Compound & Space group & System & Theory & Remark & Result & lab value \\
\hline
rock-salt HfC & Fm$\bar{3}$m, no. 225 & (110)-oriented surface, film thickness 4.9 Å & PBE & - & density of states within about 0.2 eV of the Fermi level 0.493 states/eV per atom & - \\
Hf2Mo2C3 & R3m & W substituting for Mo (3-fold site), 1 in 8 & PBEsol & - & lattice constant a 3.121 Å; lattice constant c 30.45 Å; mean distance from the doped site to its 3 nearest neighbours 2.115 Å; change in volume per atom 0.014 % & - \\
hexagonal MnTe & P6$_3$/mmc, no. 194 & (11$\bar{2}$0)-oriented surface, film thickness 6.3 Å & PBE & not the ground state & net moment 2.05 μB/atom & - \\
GaAlO3 & R32 & Sn substituting for Ga, 1 in 8 & PBE & - & calculated widest gap near the Fermi level 3.051 eV; calculated gap between filled and empty levels 0.000 eV & GaAlO3 (alloy, R-3c): band gap = 6.45 eV (film, XPS energy-loss onset) \\
Pt3SSe5 & Cm & sheet, 2 layers & LDA & doubtful & ionization energy 4.94 eV & - \\
hexagonal Ru$_3$Ga & P6$_3$/mmc, no. 194 & (0001)-oriented surface, film thickness 4.3 Å & LDA & doubtful: it includes the strain energy of another functional's geometry & surface energy 2.09 J/m2 & - \\
rhombohedral Ga$_2$AlInO$_6$ & R3, no. 146 & neutral Ga vacancy (site 2 of 2), calculated in a cell of 40 atoms & PBE & - & calculated widest gap near the Fermi level 2.607 eV; calculated gap between filled and empty levels 0.000 eV & - \\
pyrite-type FeTe$_2$ & - & - & PET-OMat-S (machine-learned potential) & - & volume 20.7 Å³/atom & FeTe2 (Pnnm): volume = 21.44 Å³/atom (diffraction) \\
L12 FePd$_3$ & - & - & PBE & - & density of states within about 0.2 eV of the Fermi level 0.848 states/eV per atom; mean Fermi velocity 3.093 10⁵ m/s; spin polarisation near the Fermi level -46.80 %; largest spin moment on one atom 3.300 μB & ordered moment = 2.7 μB (Cu3Au type, for Fe) \\
monoclinic Zn$_2$ZrTiO$_6$ & C2/m, no. 12 & - & PW91 & - & energy of formation -2.52 eV/atom & - \\
tetragonal perovskite BaTiO$_3$ & - & neutral Ti vacancy, 40-atom host supercell, chemical potentials taken from the elemental phases & SevenNet-0 (machine-learned potential) & - & defect formation energy 13.27 eV & - \\
hexagonal GaS & P$\bar{6}$m2, no. 187 & 2D sheet, 1-layer & revPBE & - & hole mass (harmonic mean over directions) 3.387 m_e & - \\
trigonal IrCo$_2$Pt$_3$ & P$\bar{3}$m1, no. 164 & - & PBEsol & - & lattice constant a 2.695 Å; lattice constant c 12.94 Å & - \\
orthorhombic Cd$_2$ZnS$_2$Se & Imm2, no. 44 & (100)-oriented surface, film thickness 8.1 Å & PBEsol & - & electron affinity 4.18 eV & - \\
monoclinic MoP$_4$ & C2/c, no. 15 & (001)-oriented surface, film thickness 5.4 Å & PBE & doubtful: it includes the strain energy of another functional's geometry & surface energy 1.05 J/m2 & - \\
trigonal Zr$_2$SSe$_2$Te & P3m1, no. 156 & Bi-on-Te substitution (site 2 of 2), substitution level 1/8 & PBE+D3(BJ) & - & density of states within about 0.4 eV of the Fermi level 0.494 states/eV per atom & - \\
rhombohedral ordered PbSe$_{0.5}$Te$_{0.5}$ & R$\bar{3}$m, no. 166 & - & PBEsol & - & volume 30.8 Å³/atom & - \\
monoclinic GeSn$_3$Si$_2$N$_8$ & Pm, no. 6 & - & PBEsol & doubtful & energy of formation -0.23 eV/atom & - \\
YSc & P-6m2 & (11-20) surface, 6.9 Å film & PET-OMat-S (machine-learned potential) & - & surface energy 0.98 J/m2 & - \\
cubic ordered Mg$_{0.25}$Zn$_{0.75}$Se & P$\bar{4}$3m, no. 215 & - & PBE & - & energy of formation -0.83 eV/atom & - \\
monoclinic NaScZn$_4$N$_4$ & P2/m, no. 10 & - & PET-OMAD-S (machine-learned potential) & - & lowest optical phonon at the zone centre (negative if imaginary) -57.56 cm⁻¹ & - \\
monoclinic TiSnS$_2$Se$_2$ & Cm, no. 8 & 2D sheet, layer count 2 & LDA & doubtful & work function 6.11 eV & - \\
monoclinic ordered W$_{0.5}$Mo$_{0.5}$Te$_2$ & P2$_1$/m, no. 11 & Sb-on-W substitution, substitution level 1/4 & PBE & - & density of states within about 0.4 eV of the Fermi level 0.424 states/eV per atom & - \\
zinc-blende SnC & F-43m & - & MACE-MPA-0 (machine-learned potential) & - & Poisson's ratio (Hill average) 0.339; longitudinal speed of sound in a polycrystal 5.416 km/s; transverse speed of sound in a polycrystal 2.673 km/s; elastic Debye temperature 354.0 K & - \\